r2SCAN meta-GGA predicts that ZnMn3Y4O12 (P-1) has a magnetic moment of 0.55 μ_B/atom.
DFT (PBE) predicts that V2STe2 (P3m1) (biaxially strained by -1.2% in the (0001) plane) has a magnetic moment of 0.00 μ_B/atom.
r2SCAN meta-GGA gives MnTl2O2F (C2/m) a magnetic moment of 0.00 μ_B/atom.
r2SCAN meta-GGA gives V4LiNaO10 (Pm) a magnetic moment of 0.12 μ_B/atom.
DFT (PBEsol) gives Co3LiO6 (C2/m) (biaxially strained by -1% in the (001) plane) a magnetic moment of 0.20 μ_B/atom.
AM05 predicts that CrRb3Br6 (I4/mmm) has a magnetic moment of 0.30 μ_B/atom.
DFT (PBEsol) predicts that Co3TaTi2 (P4/mmm) (lattice fixed to that of Ti2TaRu3) has a magnetic moment of 0.59 μ_B/atom.
revTPSS predicts that VWSe4 (Cmmm) has a magnetic moment of 0.17 μ_B/atom.
DFT (PBE) gives Fe4ZrSr (F-43m) (at 12 GPa) (remark: doubtful) a magnetic moment of 1.03 μ_B/atom.
RPBE gives NbTiO4 (I-4m2) (biaxially strained by +3.6% in the (001) plane) a magnetic moment of 0.10 μ_B/atom.
PBE+U predicts that Cr3La2Na2O10 (Immm) has a magnetic moment of 0.35 μ_B/atom.
In the lab, unstrained FeCl2 (R-3m) shows a saturation moment per atom of 1.467 μB (single crystal, in a saturating field, 4.2 K, saturation magnetisation above the metamagnetic transition). r2SCAN meta-GGA predicts that ferrous chloride (C2/m) (lattice fixed to that of MnCl2) has a magnetic moment of 0.00 μ_B/atom.
rSCAN predicts that VZnLa2O6 (P4/mmm) has a magnetic moment of 0.11 μ_B/atom.
r²SCAN+rVV10 predicts that NiCo7Fe8 (P4/mmm) (biaxially strained by -1% in the (001) plane) has a magnetic moment of 2.32 μ_B/atom.
DFT (PBE) predicts that Al5CuPt2IrCo (Pm) has a magnetic moment of 0.04 μ_B/atom.
PBE+U predicts that AlFeCaO4 (Ccc2) has a magnetic moment of 0.00 μ_B/atom.